{"compound": "tetragonal Sn2Co", "space_group": "#140", "system": "+2.4% axial strain in the [100] direction", "method": "PBEsol", "volume [Å3/atom]": 18.0, "lab value": "unstrained Sn2Co (I4/mcm): volume 18.42 Å³/atom (diffraction)"}
{"compound": "cubic Al3Zr", "space_group": "#221", "system": "at 12 gigapascals", "method": "LDA", "volume [Å3/atom]": 15.1, "lab value": "Al3Zr (I4/mmm) at ambient pressure: volume 17.26 Å³/atom (diffraction)"}